First-principles data

We ran r2SCAN+U on CrO5SrV (C2/c, monoclinic) (at T = 300 K) and found that its lattice thermal conductivity (a) is 4.3 W/(m K), its lattice thermal conductivity (b) is 3.8 W/(m K) and its lattice thermal conductivity (c) is 4.3 W/(m K).
When O2RbYb (R-3m, rhombohedral) (at T = 600 K) is calculated with DFT-r2SCAN, the lattice thermal conductivity (a) is 4.9 W/(m K), the lattice thermal conductivity (b) is 4.9 W/(m K) and the lattice thermal conductivity (c) is 2.4 W/(m K).
When Ca6O8Pt (Fm-3m, cubic) (at T = 300 K) is calculated with DFT-r2SCAN, the lattice thermal conductivity is 12 W/(m K), the isotopically pure lattice thermal conductivity is 12 W/(m K), the lattice thermal conductivity in 100 nm grains is 6.7 W/(m K), the lattice thermal diffusivity is 5.0 mm²/s, the isochoric heat capacity is 2.40 MJ/(m³ K) and the heat capacity weighted anharmonic linewidth percent of frequency is 1.3.
We ran DFT-r2SCAN on matlockite-type ClFSr (P4/nmm, tetragonal) (at T = 600 K) and found that its lattice thermal conductivity is 1.6 W/(m K), its isotopically pure lattice thermal conductivity is 1.6 W/(m K), its lattice thermal conductivity in 100 nm grains is 1.4 W/(m K), its lattice thermal diffusivity is 0.79 mm²/s, its isochoric heat capacity is 2.06 MJ/(m³ K) and its heat capacity weighted anharmonic linewidth percent of frequency is 5.5.
We ran DFT-r2SCAN on α-AlNaO2 (at T = 300 K) and found that its lattice thermal conductivity is 23 W/(m K), its isotopically pure lattice thermal conductivity is 23 W/(m K), its lattice thermal conductivity in 100 nm grains is 17 W/(m K), its lattice thermal diffusivity is 7.2 mm²/s, its isochoric heat capacity is 3.17 MJ/(m³ K) and its heat capacity weighted anharmonic linewidth percent of frequency is 1.1.
When O20Sn7Ti3 (Cmmm, orthorhombic) (at T = 300 K) is calculated with DFT-r2SCAN, the lattice thermal conductivity (a) is 16 W/(m K), the lattice thermal conductivity (b) is 15 W/(m K) and the lattice thermal conductivity (c) is 19 W/(m K).
We ran DFT-r2SCAN on pirquitasite (Ag2S4SnZn) (I-4, tetragonal) (at T = 300 K) and found that its lattice thermal conductivity is 0.82 W/(m K), its isotopically pure lattice thermal conductivity is 0.82 W/(m K), its lattice thermal conductivity in 100 nm grains is 0.67 W/(m K), its lattice thermal diffusivity is 0.49 mm²/s, its isochoric heat capacity is 1.66 MJ/(m³ K) and its heat capacity weighted anharmonic linewidth percent of frequency is 3.5.
We ran DFT-r2SCAN on InLa3MnS7 (P63, hexagonal) (at T = 600 K) and found that its lattice thermal conductivity (a) is 0.70 W/(m K), its lattice thermal conductivity (b) is 0.70 W/(m K) and its lattice thermal conductivity (c) is 0.98 W/(m K).
We ran DFT-r2SCAN on AgInS4Sn (Imma, orthorhombic) (at T = 600 K) and found that its lattice thermal conductivity is 1.1 W/(m K), its isotopically pure lattice thermal conductivity is 1.1 W/(m K), its lattice thermal conductivity in 100 nm grains is 0.91 W/(m K), its lattice thermal diffusivity is 0.64 mm²/s, its isochoric heat capacity is 1.79 MJ/(m³ K) and its heat capacity weighted anharmonic linewidth percent of frequency is 6.8.
When ordered Hf0.75Ti0.25O2 (P-1, triclinic) (at T = 300 K) is calculated with DFT-r2SCAN, the lattice thermal conductivity is 4.6 W/(m K), the isotopically pure lattice thermal conductivity is 4.6 W/(m K), the lattice thermal conductivity in 100 nm grains is 3.6 W/(m K), the lattice thermal diffusivity is 1.6 mm²/s, the isochoric heat capacity is 2.79 MJ/(m³ K) and the heat capacity weighted anharmonic linewidth percent of frequency is 2.3.
When ordered CuInSe0.5S1.5 (C2, monoclinic) (at T = 300 K) is calculated with DFT-r2SCAN, the lattice thermal conductivity (a) is 7.5 W/(m K), the lattice thermal conductivity (b) is 6.2 W/(m K) and the lattice thermal conductivity (c) is 6.9 W/(m K).
We ran r2SCAN+rVV10 on MnTeSe4 (C2/m) (at 600 K) (remark: metallic, and in good metals electrons carry most of the heat; the lattice part leaves out scattering by electrons, so may be too high) and found that its lattice thermal conductivity is 2.5 W/(m K), its isotopically pure lattice thermal conductivity is 2.5 W/(m K), its lattice thermal conductivity in 100 nm grains is 2.0 W/(m K), its lattice thermal diffusivity is 1.5 mm²/s, its isochoric heat capacity is 1.69 MJ/(m³ K) and its heat capacity weighted anharmonic linewidth percent of frequency is 3.9.
We ran DFT-r2SCAN on LaO4Ta (C2/c, monoclinic) (at T = 600 K) and found that its lattice thermal conductivity is 2.1 W/(m K), its isotopically pure lattice thermal conductivity is 2.1 W/(m K), its lattice thermal conductivity in 100 nm grains is 1.9 W/(m K), its lattice thermal diffusivity is 0.77 mm²/s, its isochoric heat capacity is 2.79 MJ/(m³ K) and its heat capacity weighted anharmonic linewidth percent of frequency is 6.1.
When BaPt2S4 (P21/m, monoclinic) (at T = 600 K) is calculated with DFT-r2SCAN, the lattice thermal conductivity (a) is 1.4 W/(m K), the lattice thermal conductivity (b) is 2.1 W/(m K) and the lattice thermal conductivity (c) is 0.91 W/(m K).
We ran r2SCAN+U on Cr2MoO6V (R3, rhombohedral) (at T = 300 K) and found that its lattice thermal conductivity is 17 W/(m K), its isotopically pure lattice thermal conductivity is 18 W/(m K), its lattice thermal conductivity in 100 nm grains is 9.6 W/(m K), its lattice thermal diffusivity is 5.8 mm²/s, its isochoric heat capacity is 2.95 MJ/(m³ K) and its heat capacity weighted anharmonic linewidth percent of frequency is 0.95.
We ran r2SCAN+rVV10 on MgCd3S4 (P-43m) (at 300 K) and found that its lattice thermal conductivity is 7.8 W/(m K), its isotopically pure lattice thermal conductivity is 8.0 W/(m K), its lattice thermal conductivity in 100 nm grains is 3.6 W/(m K), its lattice thermal diffusivity is 5.0 mm²/s, its isochoric heat capacity is 1.55 MJ/(m³ K) and its heat capacity weighted anharmonic linewidth percent of frequency is 1.3.
When CoN3Sr3 (P63/m, hexagonal) (at T = 600 K) is calculated with DFT-r2SCAN, the lattice thermal conductivity (a) is 2.3 W/(m K), the lattice thermal conductivity (b) is 2.3 W/(m K) and the lattice thermal conductivity (c) is 3.6 W/(m K).
When defect chalcopyrite Ga2HgTe4 (at T = 300 K) is calculated with r2SCAN+rVV10, the lattice thermal conductivity is 1.9 W/(m K), the isotopically pure lattice thermal conductivity is 1.9 W/(m K), the lattice thermal conductivity in 100 nm grains is 1.1 W/(m K), the lattice thermal diffusivity is 1.5 mm²/s, the isochoric heat capacity is 1.26 MJ/(m³ K) and the heat capacity weighted anharmonic linewidth percent of frequency is 1.4.
We ran DFT-r2SCAN on MoN3Y (Ama2, orthorhombic) (at T = 600 K) and found that its lattice thermal conductivity is 2.9 W/(m K), its isotopically pure lattice thermal conductivity is 2.9 W/(m K), its lattice thermal conductivity in 100 nm grains is 2.3 W/(m K), its lattice thermal diffusivity is 1.1 mm²/s, its isochoric heat capacity is 2.58 MJ/(m³ K) and its heat capacity weighted anharmonic linewidth percent of frequency is 5.1.
We ran DFT-r2SCAN on Ra2MgMoO6 (Fm-3m) (at 300 K) and found that its lattice thermal conductivity is 5.6 W/(m K), its isotopically pure lattice thermal conductivity is 5.6 W/(m K), its lattice thermal conductivity in 100 nm grains is 3.6 W/(m K), its lattice thermal diffusivity is 2.3 mm²/s, its isochoric heat capacity is 2.41 MJ/(m³ K) and its heat capacity weighted anharmonic linewidth percent of frequency is 2.4.
We ran DFT-r2SCAN on Ba2Ta2TeO10 (Pbca) (at 300 K) and found that its lattice thermal conductivity is 2.3 W/(m K), its isotopically pure lattice thermal conductivity is 2.4 W/(m K), its lattice thermal conductivity in 100 nm grains is 1.7 W/(m K), its lattice thermal diffusivity is 1.1 mm²/s, its isochoric heat capacity is 2.10 MJ/(m³ K) and its heat capacity weighted anharmonic linewidth percent of frequency is 1.8.
When α-N4Si3 (P31c, trigonal) (at T = 300 K) is calculated with DFT-r2SCAN, the lattice thermal conductivity is 150 W/(m K), the isotopically pure lattice thermal conductivity is 160 W/(m K), the lattice thermal conductivity in 100 nm grains is 33 W/(m K), the lattice thermal diffusivity is 74 mm²/s, the isochoric heat capacity is 2.08 MJ/(m³ K) and the heat capacity weighted anharmonic linewidth percent of frequency is 0.17. In experiments on N4Si3 (P31c), the thermal conductivity is 59 W/(m K) (300 K).
When GaMnSe3 (Cmc21, orthorhombic) (at T = 600 K) is calculated with r2SCAN+rVV10 (remark: metallic, and in good metals electrons carry most of the heat; the lattice part leaves out scattering by electrons, so may be too high), the lattice thermal conductivity (a) is 2.9 W/(m K), the lattice thermal conductivity (b) is 0.36 W/(m K) and the lattice thermal conductivity (c) is 2.2 W/(m K).
We ran DFT-r2SCAN on AgAlGeS4 (I-4, tetragonal) (at T = 600 K) and found that its lattice thermal conductivity (a) is 1.1 W/(m K), its lattice thermal conductivity (b) is 1.1 W/(m K) and its lattice thermal conductivity (c) is 1.2 W/(m K).